Simulation summary

Li2IrAuZn2 (P-3m1) by DFT (r2SCAN) -> V/N 14.0 Å3/atom
K3NiO2 (P42/mnm) by DFT (r2SCAN) -> V/N 21.0 Å3/atom [measured: K3NiO2 (P41212): volume 21.34 Å³/atom (diffraction)]
K2RuOsO6 (Fm-3m) by DFT (r2SCAN) -> V/N 11.7 Å3/atom
Cs4V2O7 (C2/m) by DFT (r2SCAN) -> V/N 21.8 Å3/atom
GdAg2 (Imma) by DFT (r2SCAN) -> V/N 22.2 Å3/atom [measured: GdAg2 (I4/mmm): volume 21.84 Å³/atom (diffraction)]
Er3Pd4Sn4 (Immm) by DFT (PBE) -> V/N 21.7 Å3/atom
Ca2Fe7O11 (P-1) by r²SCAN+U -> V/N 10.6 Å3/atom
CsBiF6 (R-3) by DFT (r2SCAN) -> V/N 18.7 Å3/atom [measured: volume 18.78 Å³/atom (diffraction)]
TiMn6Ga2Ge4 (P6/mmm) by DFT (PBE) -> V/N 14.0 Å3/atom
Sm3InN (Pm-3m) by DFT (PBE) -> V/N 24.3 Å3/atom [measured: volume 23.64 Å³/atom (diffraction)]
NaAg3O4 (C2/m) by DFT (r2SCAN) -> V/N 13.5 Å3/atom
TbRhBi (P63mc) by DFT (r2SCAN) -> V/N 22.9 Å3/atom
calcium ferrite (I-4) by DFT (PBE) -> V/N 15.4 Å3/atom
Gd6CoTe2 (P-62m) by DFT (PBE) -> V/N 27.4 Å3/atom
cubic thallium(I) hexafluorosilicate by DFT (PBE) -> V/N 18.2 Å3/atom
MnNbI6 (P-31m) by r²SCAN+U+rVV10 -> V/N 36.8 Å3/atom
TiAl2Si (I4/mmm) by DFT (r2SCAN) -> V/N 14.8 Å3/atom
Cd2NiOsO6 (P21/c) by DFT (r2SCAN) -> V/N 11.1 Å3/atom
Ca6FeN5 (P63/mcm) by DFT (r2SCAN) -> V/N 17.0 Å3/atom
Ba3BN3 (P4/mmm) by DFT (r2SCAN) -> V/N 21.1 Å3/atom
β-VO(SO4) (Pnma) by r²SCAN+U -> V/N 11.8 Å3/atom [measured: volume 11.72 Å³/atom (diffraction)]
KLaP2S6 (Pc) by DFT (r2SCAN) -> V/N 24.4 Å3/atom [measured: KLaP2S6 (P21/c): volume 24.10 Å³/atom (169 K, diffraction)]
B2 quicklime by r²SCAN0 -> V/N 12.1 Å3/atom [measured: CaO (Fm-3m): volume 13.95 Å³/atom (298 K, diffraction)]
NdIn2Bi (P4/mmm) by r²SCAN+rVV10 -> V/N 27.4 Å3/atom
garnet-type calcium scandium germanate by DFT (r2SCAN) -> V/N 12.2 Å3/atom [measured: volume 12.24 Å³/atom (diffraction)]
α-silver antimony sulfide (C2/c) by r²SCAN+rVV10 -> V/N 23.2 Å3/atom [measured: volume 23.17 Å³/atom (diffraction)]
MnV(BO3)2 (R-3) by DFT (PBE) -> V/N 9.3 Å3/atom
EuBi2O4Cl (P4/mmm) by r²SCAN+rVV10 -> V/N 16.8 Å3/atom [measured: volume 16.82 Å³/atom (diffraction)]
Ag3Ni2F7 (Immm) by r²SCAN+U -> V/N 12.8 Å3/atom
KTaS3 (P63mc) by HSEsol -> V/N 25.0 Å3/atom
Ca2Hg2FeO5 (C2/m) by r²SCAN+U -> V/N 15.7 Å3/atom
BaZnSbAs (P4/nmm) by DFT (PBE) -> V/N 27.9 Å3/atom